compound, space group, case, method, result, experimental value
CaPt2GaSn, P4/nmm, -, hybrid DFT (HSE06), N(E) within ~0.2 eV of EF 0.446 states/eV per atom, -
Co₂Ni₂Cu₃, Imm2, -, hybrid DFT (HSE06), N(E) within ~0.2 eV of EF 0.329 states/eV per atom; spin polarization near EF -32.31 %; maximum local spin moment 2.235 μB, -
L12 CoPt₃, -, (110) in-plane biaxial strain of +1%, AM05, N(E) within ~0.2 eV of EF 1.394 states/eV per atom; mean magnitude of the group velocity on the Fermi surface 3.286 10⁵ m/s; spin polarization near EF -41.05 %; maximum local spin moment 1.920 μB; E_strained − E_unstrained 4.020 meV atom⁻¹; mean in-plane stress (negative in compression) 4.635 GPa, "unstrained CoPt3 (Pm-3m): ordered moment = 1.64 μB (for Co, polarized neutron diffraction)"
WAlO4, Cmmm, -, hybrid DFT (HSE06), N(E) within ~0.2 eV of EF 0.048 states/eV per atom, -
HfFe₄Pt, F-43m, FM configuration, DFT (r2SCAN), N(E) within ~0.2 eV of EF 0.795 states/eV per atom; spin polarization near EF -61.13 %; maximum local spin moment 2.592 μB, -
Ca₃Cu₂O₅, Immm, (010) in-plane biaxial strain of +1%, DFT (PBEsol), N(E) within ~0.2 eV of EF 0.238 states/eV per atom; E_strained − E_unstrained 1.423 meV atom⁻¹; mean in-plane stress (negative in compression) 2.202 GPa, -
NiPd₂Co, I4/mmm, -, DFT (PBEsol), N(E) within ~0.2 eV of EF 1.276 states/eV per atom; mean magnitude of the group velocity on the Fermi surface 2.688 10⁵ m/s; spin polarization near EF -71.57 %; maximum local spin moment 1.930 μB; magnetocrystalline anisotropy per atom (positive favours an easy axis over an easy plane) 0.010 meV atom⁻¹; Ku 0.123 MJ/m³, -
NbPt2Co, P4/mmm, -, DFT (PBEsol), N(E) within ~0.2 eV of EF 0.429 states/eV per atom; mean magnitude of the group velocity on the Fermi surface 2.788 10⁵ m/s; modulus of rigidity (Hill average) 137.4 GPa; Hill Young's modulus EH 353.5 GPa; stiffness matrix element C11 413.6 GPa; stiffness matrix element C12 217.3 GPa, -
Ga₂B₃NAs₄, R3m, at the lattice parameters of Ga₂B₃NP₄, BLYP, N(E) within ~0.2 eV of EF 0.095 states/eV per atom, -
CoNi₂In₃, P-3m1, -, PBEsol+SOC, N(E) within ~0.2 eV of EF 0.716 states/eV per atom; maximum local spin moment 0.519 μB; magnitude of the largest atomic orbital magnetic moment 0.056 μB, -
Mn2P, I4/mcm, -, WC, N(E) within ~0.2 eV of EF 1.158 states/eV per atom, -
Pd₅Ag, C2/m, (001) in-plane biaxial strain of +2%, DFT (r2SCAN), N(E) within ~0.2 eV of EF 1.631 states/eV per atom; mean in-plane stress (negative in compression) 4.662 GPa, -
Sc₂TiNbGe₂, P-4m2, "+3% biaxial strain in (001), no Poisson relaxation", DFT (PBEsol), N(E) within ~0.2 eV of EF 0.803 states/eV per atom; E_strained − E_unstrained 23.17 meV atom⁻¹; mean in-plane stress (negative in compression) 6.778 GPa, -
PtNb₂S₄Se₂, C2/m, -, HSE06+D3(BJ), N(E) within ~0.2 eV of EF 0.133 states/eV per atom, -
TiPt₂S₂Se₄, P-3m1, (0001) in-plane biaxial strain of +2%, LAK, N(E) within ~0.2 eV of EF 0.319 states/eV per atom, -
Ta₂MoS₄Te₂, P3m1, -, GAM, N(E) within ~0.2 eV of EF 0.695 states/eV per atom, -